DFT results

[HSE06] NiBaO₂ [Cmcm, No. 63]: volume = 15.7 Å³/atom; vs observed: volume = 15.66 Å³/atom (diffraction)
[r2SCAN] Cs₆Te₂SeS [P3, No. 143]: volume = 47.8 Å³/atom
[MACE-MPA-0 (machine-learned potential)] AlCuPtZr [F4̄3m, No. 216]: volume = 16.2 Å³/atom
[rigid-ion Morse (force field)] MgZnO2 [R3m], at 6 GPa: volume = 11.4 Å³/atom
[r2SCAN] Al₂CuTi₃ [P3m1, No. 156]: volume = 15.9 Å³/atom
[r2SCAN] Pt₂Ta [Cmcm, No. 63]: volume = 16.1 Å³/atom; vs observed: volume = 15.90 Å³/atom (diffraction)
[PET-OMat-S (machine-learned potential)] In₄AgNi [P4/mmm, No. 123]: volume = 22.5 Å³/atom
[PBEsol+D3] Au₃Na₂KSbAs [R3m, No. 160]: volume = 23.8 Å³/atom
[HSE12s+SOC] V₂MgO₆ [C2/m, No. 12]: volume = 13.0 Å³/atom; vs observed: volume = 11.28 Å³/atom (diffraction)
[r2SCAN] half-Heusler TiCoAs [F-43m], at 16 GPa: volume = 13.3 Å³/atom
[r2SCAN] LaKO₂ [R3̄m, No. 166]: volume = 18.5 Å³/atom; vs observed: volume = 18.49 Å³/atom (diffraction)
[Stillinger-Weber (force field)] ZnCdSeTe [I2₁2₁2₁, No. 24], at 6 GPa: volume = 25.7 Å³/atom
[r2SCAN] SnSi₃ [P4̄m2, No. 115], +1.5% uniaxial strain along [100]: volume = 23.6 Å³/atom
[r2SCAN] InAuTi₄N₂ [P6̄m2, No. 187]: volume = 13.8 Å³/atom
[PBEsol] Be₂MgP₂ [P3̄m1, No. 164]: volume = 14.1 Å³/atom
[PBEsol] spinel In₂CdO₄, +1% biaxial strain in the (110) plane: volume = 14.0 Å³/atom; vs observed: unstrained In2CdO4 (Fd-3m): volume = 13.75 Å³/atom (diffraction)
[HSE06] GaHg₂Y₃ [P4/mmm, No. 123]: volume = 24.7 Å³/atom
[PBEsol] Al₂RuTi₃ [P4/mmm, No. 123]: volume = 15.4 Å³/atom
[HSE06] Ga₂Cu₂ScY [P3̄m1, No. 164], at 6 GPa: volume = 17.0 Å³/atom
[HSE06] ZnHgPb₂Te₄ [Pmm2, No. 25]: volume = 39.5 Å³/atom
[r2SCAN] Ba3SiO [Imma]: volume = 30.8 Å³/atom
[PBEsol] In₂Cu₂STe₃ [C2, No. 5]: volume = 27.1 Å³/atom
[PBEsol] InAl2N3 [P-3m1], at 12 GPa: volume = 9.2 Å³/atom
[r2SCAN] Nb2IrRh [P4/mmm]: volume = 15.7 Å³/atom
[r2SCAN] GaCu₃Ba₂ [Pmm2, No. 25]: volume = 25.4 Å³/atom
[MACE-MPA-0 (machine-learned potential)] Ta6AlGe [Pm-3]: volume = 17.0 Å³/atom
[r2SCAN] CGe₂Si₅ [P3m1, No. 156]: volume = 18.5 Å³/atom
[PBEsol] HgCdS₂ [P4̄m2, No. 115], 3 + 3 superlattice: volume = 25.0 Å³/atom
[r2SCAN] Zn4SeTe3 [R-3m]: volume = 22.3 Å³/atom
[r²SCAN+SOC] CdZnZrY [I4/mmm, No. 139]: volume = 22.1 Å³/atom
[PET-OMat-S (machine-learned potential)] α-AgGaO2 [R-3m], at 10 GPa: volume = 11.7 Å³/atom; vs observed: AgGaO2 (Pna21) at ambient pressure: volume = 13.59 Å³/atom (293 K, diffraction)
[revTPSS] TiRu6Rh [Fm-3m]: volume = 13.7 Å³/atom